DFT results

1. rhombohedral ordered Ge0.125Si0.875 [R3m], ε_[0001] = +3%, uniaxial: GFN1-xTB (tight binding) theoretical E_g 0.21 eV
2. ZnNiPCl [I-4m2], at 6 GPa: PW91 theoretical E_g 0.00 eV
3. rhombohedral InBSb2 [R3]: HSE06+D3(BJ) theoretical E_g 0.00 eV
4. monoclinic ordered In0.5Al0.5As0.5Sb0.5 [Pm], ε_[100] = +2.25%, uniaxial: r2SCAN theoretical E_g 0.00 eV
5. monoclinic TiSiC2 [Cm], -1.6% (001) biaxial strain: HSEsol theoretical E_g 1.70 eV
6. In5AlP5As [P3m1], +0.8% uniaxial strain along [1-100]: HSE03 theoretical E_g 1.11 eV
7. orthorhombic LaMoSb3 [Pbcm]: PBE theoretical E_g 0.00 eV
8. rhombohedral MgFeO3 [R-3]: BLYP theoretical E_g 0.00 eV
9. trigonal ordered W0.5Mo0.5Se0.5S0.5Te [P3m1], ε_biax = +4.5% in the (0001) plane, all other strains zero: PBE theoretical E_g 0.00 eV
10. HT-clinoenstatite MgSiO3, ε_[001] = +1%, uniaxial: PBEsol0 theoretical E_g 6.87 eV; vs measured: unstrained MgSiO3 (enstatite, Pbca): band gap = 8.8 eV (300 K, normal-incidence specular reflectance)
11. cubic GaBSF4 [F-43m]: PBE+SOC theoretical E_g 0.00 eV
12. CdHgSeTe [Pmm2], -3% biaxial strain in the (001) plane: PBEsol theoretical E_g 0.00 eV
13. cubic perovskite PbSnO3 [Pm-3m]: PBE theoretical E_g 1.47 eV; vs measured: PbSnO3 (Fd-3m): band gap = 2.8 eV (powder, UV-vis diffuse reflectance)
14. rhombohedral InAlO3 [R3c], with the lattice vectors of BiAlO3: PBE theoretical E_g 1.59 eV
15. beta-Sn3N4, P63/m starting geometry: WC (remark: doubtful: the gap is so narrow that the bands may be crossed or inverted) theoretical E_g 0.08 eV; vs measured: Sn3N4 (Fd-3m): band gap = 1.6 eV (powder, soft X-ray absorption and emission spectroscopy)
16. 3C-SiC, ε_[001] = -2.4%, uniaxial: GW (G0W0@PBE) theoretical E_g 1.82 eV; vs measured: unstrained SiC (3C, F-43m): band gap = 2.36 eV (298 K)
17. Sc2Ge2Se5, sheet, both in-plane lattice constants changed by +1%: HSE06 theoretical E_g 1.18 eV
18. rhombohedral ordered In0.5Ga0.5S [R3m]: PBE0@PBE theoretical E_g 2.26 eV
19. orthorhombic InBr [Cmcm], P = 3 GPa: HSE06@PBE theoretical E_g 0.82 eV; vs measured: InBr (Cmcm): band gap = 2.13 eV (an indirect exciton gap, at 2 K, by wavelength-modulated absorption, on a single crystal)
20. monoclinic NbHf3O8 [P2/m]: PBE theoretical E_g 0.00 eV
21. trigonal ordered In0.25Ga0.75Se0.75S0.25 [P3m1]: PBE0 theoretical E_g 2.34 eV
22. InAl2P3 [P3m1]: mBJ theoretical E_g 1.96 eV
23. trigonal ordered W0.5Mo0.5Se1.25Te0.75 [P3m1], [11-20], [1-100] shear strain component = +2.4%: HSE06@PBE theoretical E_g 0.72 eV
24. rhombohedral In4AlN2Sb3 [R3m]: HSE06+D3(BJ) theoretical E_g 0.00 eV